La2AsSe [Pmmn, orthorhombic], neutral point defect v_Se, 32-atom cell, from the pure elements
functional: PET-OMat-S (machine-learned potential)
formation enthalpy: 4.64 eV

LaRhAgGa2 [P4/nmm], (100) surface, 6.5 Å film
functional: PET-OMAD-S (machine-learned potential)
surface energy σ: 1.07 J m⁻²

scandium indium chromium fluoride (ScInCrF6) [C2, monoclinic], (1 0 0) face, 5.8 Å film
functional: r2SCAN+rVV10
E_vac − E_VBM: 4.61 eV

calcium zirconium oxide (Ca2Zr3O8) [C2/m, monoclinic], (1 0 0) face, 15.7 Å film
functional: SG4
E_vac − E_VBM: 4.17 eV

zirconium titanium tin sulfide (Zr2TiSnS8) [P2/m, monoclinic], point defect Te_S (site 2 of 4), 1 in 16
functional: r2SCAN+D3(BJ)-ATM+SOC
remark: doubtful: it includes the strain energy of another functional's geometry
energy of substitution: 1.37 eV

Sb2STe2 [Pm, monoclinic]
functional: rVV10
remark: without LO-TO splitting
highest-frequency Γ mode without LO–TO splitting: 226 cm^-1

KCO2H [Cmcm], (100) surface, 11.7 Å film
functional: SCAN
conduction band minimum below the vacuum level: 2.44 eV

IrB [Pnma], (010) surface, 7.6 Å film
functional: LDA
vacuum work function: 5.11 eV

antiperovskite Sr3SnO [Pm-3m, cubic], point defect F_O, 1 in 7
functional: SevenNet-l3i5 (machine-learned potential)
energy of substitution: 0.01 eV

Hf-Ta-Mo compound HfTa5Mo6 [Immm, orthorhombic], neutral point defect v_Ta (site 3 of 3), 24-atom cell
functional: PBEsol
mean density of states in a window of roughly ±0.4 eV centred on E_F: 0.975 states/eV per atom

Zr2Sn3S3Se7 [Cm], neutral S vacancy (next to 1 Sn and 2 Zr), 30-atom cell, from the pure elements
functional: r2SCAN
remark: doubtful: it includes the strain energy of another functional's geometry
formation enthalpy: 2.31 eV

La4GeP2 (0 1 0) [Cmcm, orthorhombic], 13.7 Å film
functional: vdW-DF3-opt2
vacuum work function: 3.05 eV

Ga5Al2As6Sb [Cm, monoclinic]
functional: mBEEF
calculated maximum gap around the Fermi energy: 0.222 eV
calculated energy gap between occupied and unoccupied states: 0.222 eV

calcium tin telluride (CaSn2Te3) [P-3m1, trigonal], (11-20) face, 6.7 Å film
functional: LDA
remark: doubtful: it includes the strain energy of another functional's geometry
surface energy σ: 0.63 J m⁻²

Zr-Au-Sn compound Zr6AuSn [Pm-3, cubic], point defect Bi_Sn, 1 in 4
functional: SevenNet-l3i5 (machine-learned potential)
energy of substitution: 0.65 eV

Nb2Co3Ag [Ama2], (010) surface, 12.4 Å film
functional: PBEsol
mean density of states in a window of roughly ±0.2 eV centred on E_F: 1.291 states/eV per atom

Cd6STe5 [P3m1, trigonal], point defect Bi_Te (site 1 of 5), 1 in 15
functional: HSE06
calculated maximum gap around the Fermi energy: 0.597 eV
calculated energy gap between occupied and unoccupied states: 0.000 eV

HfTi3C2N2 [P4/mmm, tetragonal], neutral point defect v_N (next to 2 Hf and 4 Ti), 32-atom cell
functional: r2SCAN
mean density of states in a window of roughly ±0.4 eV centred on E_F: 0.295 states/eV per atom

MnCo2Al [Fm-3m], Ti substituting for Mn, 1 in 8
functional: r2SCAN
remark: doubtful
energy of substitution: -1.06 eV

Cd4Hg2S3Se3 [Pmm2], In substituting for Cd (site 4 of 4), 1 in 8
functional: r2SCAN+D3(BJ)-ATM
calculated maximum gap around the Fermi energy: 0.460 eV
calculated energy gap between occupied and unoccupied states: 0.000 eV

hafnium titanium aluminum carbide (Hf2Ti3Al2C3) [R3m, rhombohedral], neutral point defect v_Ti (site 1 of 3), 40-atom cell
functional: PBEsol
mean density of states in a window of roughly ±0.4 eV centred on E_F: 0.407 states/eV per atom

HfTiNb2Ge2 [I4mm], (100) surface, 7.6 Å film
functional: PBEsol
surface energy σ: 2.40 J m⁻²

Mn-Ga-Al compound Mn4GaAl5 [C2/m, monoclinic]
functional: r2SCAN
formation energy: -0.23 eV/atom

hafnium gold zinc nitride (Hf4AuZnN2) [P-6m2, hexagonal]
functional: PET-MAD-S 1.6 (machine-learned potential)
atomic volume: 15.6 A^3/atom

trinickel silicide (Ni3Si) [Pm-3m, cubic], point defect Na_Si, 1 in 8
functional: r2SCAN
remark: doubtful: the cells may be in different spin or electronic states, so their differences needn't come from the stated change
mean density of states in a window of roughly ±0.4 eV centred on E_F: 0.618 states/eV per atom

La5CS4 (1 1 0) [I4/m, tetragonal], 19.3 Å film
functional: r2SCAN+SOC
mean density of states in a window of roughly ±0.2 eV centred on E_F: 0.418 states/eV per atom

Fe2CoGe [F-43m]
functional: r2SCAN
remark: doubtful: it includes the strain energy of another functional's geometry
formation energy: -0.09 eV/atom

indium bismuthide (InBi) [P4/nmm, tetragonal]
functional: r2SCAN
remark: doubtful: it relaxed to a cell whose proportions differ from the given one's by over 8%
atomic volume: 31.6 A^3/atom
observed: volume = 29.88 Å³/atom (diffraction)

strontium tin selenide (SrSn2Se3) [Pmc21, orthorhombic]
functional: HSE06
lattice parameter along the a axis: 4.074 Å
lattice parameter b: 11.17 Å
c-axis length: 7.570 Å
crystallographic density D_x: 5.418 g/cm3
mean nearest-neighbor separation: 2.833 Å
minimum nearest-neighbour distance: 2.690 Å

gallium aluminum antimonide (GaAl3Sb4) [P3m1, trigonal], point defect Cd_Ga, 1 in 4
functional: PBEsol
energy of substitution: 0.61 eV

IrIBr2 [C2, monoclinic]
functional: rev-vdW-DF2
atomic volume: 29.6 A^3/atom

Zr-Rh-In compound Zr2Rh2In [P4/mbm, tetragonal], (1 0 0) face, 7.5 Å film
functional: r2SCAN+D3(BJ)-ATM+SOC
surface energy σ: 2.03 J m⁻²